WMoTe4 (Cm) was studied in HSE06@PBE, where its calculated E_gap equals 1.2 eV.

Within PBEsol, CaSc2Ge2 (P4mm) is found to have a volume of 29 Å3/atom.

CaFCl (P4/nmm) (+1.5% equibiaxial strain in (001), other strain components zero) was studied in optB88-vdW, where its CBM effective mass equals 0.81 m_0.

CoCu (Cmmm) (pressurized to 6 GPa) was studied in PBEsol, where its calculated E_gap equals 0.0 eV.

4H-silicon carbide (P6₃mc) (+4.5% equibiaxial strain in (0001), other strain components zero) was studied in AM05, where its strain energy per atom equals 71.20 meV/atom and its average in-plane normal stress (+ tensile, − compressive) equals 22.45 GPa.

Within MACE-MPA-0 (machine-learned potential), half-Heusler MnPtSn (F4̄3m) (pressurized to 3 GPa) is found to have a volume of 20 Å3/atom. Experiment gives MnPtSn (F-43m) at ambient pressure a volume of 20.47 Å³/atom (diffraction).

Within r2SCAN, BaPbO₂ (Pma2) (remark: doubtful: it includes the strain energy of another functional's geometry) is found to have an E_form of -2.1 eV atom⁻¹.

Within PBEsol, Pb₂Cd₃S₄Se (Imm2) (+1.5% equibiaxial strain in (001), other strain components zero) (remark: doubtful) is found to have a CBM effective mass of 0.31 m_0.

chromium(II) selenide (CrSe) (Fm3̄m) (pressurized to 3 GPa) was studied in SevenNet-0 (machine-learned potential), where its longitudinal wave velocity of the polycrystalline aggregate equals 3.639 km/s, its transverse acoustic velocity v_T in polycrystalline form equals 1.853 km/s and its elastic Debye temperature θ_D equals 232.3 K.

Within PET-MAD-S 1.6 (machine-learned potential), ordered HfSe₁.₅Te₀.₅ (P3̄m1) (P3̄m1 ordering, 25% unlike pairs) (remark: doubtful: it includes the strain energy of another functional's geometry) is found to have an E_form of -1.4 eV atom⁻¹.

AgInSn (I4mm) was studied in MACE-MPA-0 (machine-learned potential), where its lowest zone-center optical phonon frequency (negative if imaginary) equals 38.12 cm-1.

VNbSe₄ (Cmmm) (biaxial ε_∥ = -2%, (001) plane) was studied in MS2, where its net magnetization equals 0.3 μB/atom.